DFT results

NiCuTe in F-43m (-1% biaxial strain in the (001) plane) was studied in rMS-RPBEl, where its volume equals 16.2 Å³ per atom. VNICl3 in P-1 was studied in LDA, where its volume equals 23.7 Å³ per atom. Zn2Y2Cu2As3P in Cm was studied in HSE06, where its volume equals 19.3 Å³ per atom. Within HSE06, Sc6TeS12 in R-3 is found to have a volume of 20.7 Å³ per atom. Within MS0, KRb2VO4 in I-42m (external pressure of 2.5 GPa) is found to have a volume of 19.6 Å³ per atom. HfSi3C4 in Amm2 was studied in PET-OMAD-S (machine-learned potential), where its volume equals 11.7 Å³ per atom. Within r²SCAN, Mg2SiO4 in Cmc21 (+1.2% biaxial strain in the (001) plane) is found to have a volume of 8.8 Å³ per atom. In the lab, unstrained Mg2SiO4 (Pnma) shows a volume of 10.31 Å³/atom (77 K, diffraction). Within HSE06, Pt5Cu in Cmmm is found to have a volume of 14.6 Å³ per atom. Nb2Pd3 in Immm was studied in r²SCAN, where its volume equals 15.9 Å³ per atom. Within r²SCAN, ZrTi5N6 in P-3m1 is found to have a volume of 9.9 Å³ per atom. Within SevenNet-0 (machine-learned potential), TaTi3CN3 in P-6m2 is found to have a volume of 11.8 Å³ per atom. Within r²SCAN, GaAl3N4 in Amm2 is found to have a volume of 10.7 Å³ per atom. C15 ZrCr2 in Fd-3m was studied in mBEEF, where its volume equals 14.5 Å³ per atom. Experimentally, ZrCr2 (Fd-3m) has a volume of 15.65 Å³/atom (diffraction). Within optB86b-vdW, CaPdRuGe2 in I-4m2 is found to have a volume of 18.3 Å³ per atom. Y2ZrScP2 in Immm (under biaxial strain of -1.6% in the (001) plane) was studied in r²SCAN+D3(BJ), where its volume equals 20.0 Å³ per atom. Within optB86b-vdW, MgAlInSe4 in Imma is found to have a volume of 24.3 Å³ per atom. Li6OSI2 in Fm-3m was studied in r²SCAN, where its volume equals 17.1 Å³ per atom. Within optB86b-vdW, cubic BaSnO3 in Pm-3m is found to have a volume of 14.3 Å³ per atom. In the lab, it shows a volume of 13.87 Å³/atom (diffraction). Ba2HgO2Cl2 in C2/m was studied in PBEsol, where its volume equals 24.0 Å³ per atom. WMoC2 in Pmm2 was studied in r²SCAN+SOC, where its volume equals 10.4 Å³ per atom. Within HSE06+D3, C2HgN2Te2 in P2_1/c is found to have a volume of 27.1 Å³ per atom. Zr4RuCu in Cmmm (under biaxial strain of -0.5% in the (100) plane) was studied in PET-OMAD-S (machine-learned potential), where its volume equals 18.5 Å³ per atom. Within r²SCAN+D4, Li4CuBr5 in R3m is found to have a volume of 24.0 Å³ per atom. LaCoGe in P4/nmm was studied in HSE06 (remark: doubtful), where its volume equals 22.1 Å³ per atom. Measurements on it find a volume of 20.60 Å³/atom (diffraction).